## Sr3Nb2TiO9 in #164
PBEsol results
remark: without LO-TO splitting
maximum zone-center phonon frequency (no LO-TO splitting): 739 cm-1

## LaY4 in #65
PET-OMat-S (machine-learned potential) results
remark: without LO-TO splitting
maximum zone-center phonon frequency (no LO-TO splitting): 155 cm-1

## Pd2Ge3 in #194
PET-OMat-S (machine-learned potential) results
remark: without LO-TO splitting
maximum zone-center phonon frequency (no LO-TO splitting): 192 cm-1

## AgCu2In4 in #166
PBEsol results
remark: without LO-TO splitting
maximum zone-center phonon frequency (no LO-TO splitting): 196 cm-1

## HfTiSi2C4 in P3m1
PET-OMat-S (machine-learned potential) results
remark: without LO-TO splitting
maximum zone-center phonon frequency (no LO-TO splitting): 784 cm-1

## tin disulfide (SnS2), ultrathin sheet, -2.4% biaxial strain in its plane
r2SCAN results
remark: without LO-TO splitting
maximum zone-center phonon frequency (no LO-TO splitting): 379 cm-1

## Fe6InGa3Al2 in #8
SevenNet-l3i5 (machine-learned potential) results
remark: doubtful: it relaxed to a cell whose proportions differ from the given one's by over 8%; without LO-TO splitting
maximum zone-center phonon frequency (no LO-TO splitting): 339 cm-1

## Mg6Ir2Ag in #164
HSE06 results
remark: without LO-TO splitting
maximum zone-center phonon frequency (no LO-TO splitting): 333 cm-1

## Mn5Au in #189
PBEsol results
remark: without LO-TO splitting
maximum zone-center phonon frequency (no LO-TO splitting): 279 cm-1

## Sr2SnBi2 in Immm
PET-OMAD-S (machine-learned potential) results
remark: without LO-TO splitting
maximum zone-center phonon frequency (no LO-TO splitting): 130 cm-1

## SbAl3N2P2 in #156
PET-OMat-S (machine-learned potential) results
remark: without LO-TO splitting
maximum zone-center phonon frequency (no LO-TO splitting): 666 cm-1

## NbWAl6 in #65
PET-OMAD-S (machine-learned potential) results
remark: without LO-TO splitting
maximum zone-center phonon frequency (no LO-TO splitting): 404 cm-1

## Nb4Pt5Pd in P4/mmm
PET-MAD-S 1.6 (machine-learned potential) results
remark: without LO-TO splitting
maximum zone-center phonon frequency (no LO-TO splitting): 236 cm-1

## CdMg3S3Se in #38
PET-MAD-S 1.6 (machine-learned potential) results
remark: without LO-TO splitting
maximum zone-center phonon frequency (no LO-TO splitting): 335 cm-1

## Hf2NbSn in Cmcm
PET-OMat-S (machine-learned potential) results
remark: without LO-TO splitting
maximum zone-center phonon frequency (no LO-TO splitting): 187 cm-1

## ScTaMo4 in C2/m
PET-OMat-S (machine-learned potential) results
remark: without LO-TO splitting
maximum zone-center phonon frequency (no LO-TO splitting): 263 cm-1

## CdBe2S2Se in #160
PET-OMAD-S (machine-learned potential) results
remark: without LO-TO splitting
maximum zone-center phonon frequency (no LO-TO splitting): 591 cm-1

## TiZr2Rh4Zn in #166
PET-MAD-S 1.6 (machine-learned potential) results
remark: without LO-TO splitting
maximum zone-center phonon frequency (no LO-TO splitting): 273 cm-1

## Sb4TeSe3Cl4 in P3m1
LDA results
remark: without LO-TO splitting
maximum zone-center phonon frequency (no LO-TO splitting): 222 cm-1

## CClN in #129
rVV10 results
remark: without LO-TO splitting
maximum zone-center phonon frequency (no LO-TO splitting): 2182 cm-1
experiment: CClN (Pmmn): highest zone-centre phonon = 2210 cm⁻¹ (polycrystal, 78 K, Raman)

## BeCd6S7 in #146
PET-OMAD-S+D3(BJ) (machine-learned potential) results
remark: without LO-TO splitting
maximum zone-center phonon frequency (no LO-TO splitting): 514 cm-1

## InGaNSb in #156
SevenNet-0 (machine-learned potential) results
remark: doubtful: it relaxed to a cell whose proportions differ from the given one's by over 8%; without LO-TO splitting
maximum zone-center phonon frequency (no LO-TO splitting): 387 cm-1

## CoPt2Ni5 in #139
EAM (force field) results
remark: without LO-TO splitting
maximum zone-center phonon frequency (no LO-TO splitting): 295 cm-1

## TaRh2Al in #123
HSE06 results
remark: without LO-TO splitting
maximum zone-center phonon frequency (no LO-TO splitting): 347 cm-1

## Ni4IrCu2 in #12
PBEsol results
remark: without LO-TO splitting
maximum zone-center phonon frequency (no LO-TO splitting): 283 cm-1

## C15 ScAl2
PBEsol results
remark: without LO-TO splitting
maximum zone-center phonon frequency (no LO-TO splitting): 474 cm-1

## Mn5Si2Al in #139
PBEsol results
remark: without LO-TO splitting
maximum zone-center phonon frequency (no LO-TO splitting): 392 cm-1

## Li6WO6 in #148, on the lattice of Li6UO6
r2SCAN results
remark: without LO-TO splitting
maximum zone-center phonon frequency (no LO-TO splitting): 749 cm-1

## MoPtTi in Cmmm
SevenNet-l3i5 (machine-learned potential) results
remark: doubtful: it relaxed to a cell whose proportions differ from the given one's by over 8%; without LO-TO splitting
maximum zone-center phonon frequency (no LO-TO splitting): 250 cm-1

## KUF6 in #148
LDA+U results
remark: doubtful; without LO-TO splitting
maximum zone-center phonon frequency (no LO-TO splitting): 602 cm-1

## LuSiO in #166
SevenNet-0 (machine-learned potential) results
remark: without LO-TO splitting
maximum zone-center phonon frequency (no LO-TO splitting): 401 cm-1

## NaUO4 in R-3m, +2.4% biaxial strain in the (0001) plane
r2SCAN results
remark: without LO-TO splitting
maximum zone-center phonon frequency (no LO-TO splitting): 774 cm-1